DFT results

* IrCo5 (Cmmm): MACE-MPA-0 (machine-learned potential) atomic volume 11.7 A^3/atom
* CoMnAs2 (Pmn21): PBE atomic volume 13.9 A^3/atom
* thenardite (sodium sulfate): PBEsol atomic volume 12.6 A^3/atom; vs measured: volume 12.67 Å³/atom (diffraction)
* MoRuN2 (P63/mmc): PBEsol atomic volume 9.7 A^3/atom
* AgAu7Zn8 (Pm-3m): MACE-MPA-0 (machine-learned potential) atomic volume 16.1 A^3/atom
* Cd6ZnHgSe8 (P1): Stillinger-Weber (force field) atomic volume 27.1 A^3/atom
* rock-salt holmium monosulfide: r2SCAN atomic volume 21.0 A^3/atom; vs measured: volume 20.10 Å³/atom (diffraction)
* LiNiO2 (C2/m): PBE atomic volume 8.6 A^3/atom